Calculated properties

LiInO2 [I41/amd], -1% uniaxial strain along [001] | GGA-PBE | theoretical band gap E_g 1.76 eV; vs experiment: LiInO2 (I41/amd): optical gap = 4.0 eV (from a Tauc plot, at an unstated temperature, by diffuse reflectance, on a powder)
ZrTaCSi [R3m] | revPBE (remark: doubtful: it includes the strain energy of another functional's geometry) | ΔE_f -0.57 eV atom⁻¹
GeSi2N4 [Pm], under uniaxial strain of -3% in the [001] direction, other dimensions fixed | HSE06@PBE | theoretical E_g (direct) 5.463 eV
ZrVSi2 [Pmmm] | GGA-PBE | minimum optical phonon frequency ω_min at the Γ point (imaginary modes negative) -103.3 cm^-1